First-principles data

PBE0@PBE predicts that the (100) Li3GaAl2O6 surface (C2/m) (slab thickness = 8.7 Å) has a theoretical smallest valence-to-conduction band gap at the same k-point of 4.884 eV.
PBEsol predicts that the (11-20) wurtzite silicon carbide surface (9.2 Å film with H-terminated surfaces) has a theoretical smallest valence-to-conduction band gap at the same k-point of 2.678 eV. Experiment gives bulk SiC (cubic, F-43m) a smallest direct gap of 6.0 eV (300 K).
LDA gives ScCdInO4 (R3m) a theoretical smallest valence-to-conduction band gap at the same k-point of 1.335 eV.
LDA (VWN) predicts that a sheet of WSSe (P-3m1) (1 layer) has a theoretical smallest valence-to-conduction band gap at the same k-point of 1.797 eV. In experiments on WSSe (alloy, P63/mmc), the optical gap is 1.77 eV (1 layer, micro-photoluminescence peak).